Calculated properties

- Cs2CdSe2 (space group Ibam, orthorhombic): SCAN+rVV10 volume 38 Å³/atom
- Mg3Cd2Se5 (space group R-3m): r2SCAN volume 22 Å³/atom
- rhombohedral Al4C3 (space group R-3m, rhombohedral): MACE-MPA-0+D3(BJ) (machine-learned potential) volume 11 Å³/atom [measured: volume 11.42 Å³/atom (diffraction)]
- TiIr3O8 (space group R-3, rhombohedral): LDA volume 9 Å³/atom